KBiRu$_2$O$_6$ in Imm2 (-4.5% strain applied along the [001] axis) was studied in SevenNet-l3i5 (machine-learned potential), where its average volume per atom equals 12 Å^3/atom.
Within PBE+U, Ba$_2$Ca$_2$MnF$_{10}$ in C2/m is found to have an average volume per atom of 16 Å^3/atom.
SbAuS$_3$ in C2/c was studied in r²SCAN, where its average volume per atom equals 23 Å^3/atom.
BaTiO3 in Amm2 (at 9 GPa) was studied in rigid-ion Morse (force field) (remark: doubtful), where its average volume per atom equals 12 Å^3/atom. In the lab, BaTiO3 (Amm2) at ambient pressure shows a volume of 12.87 Å³/atom (diffraction).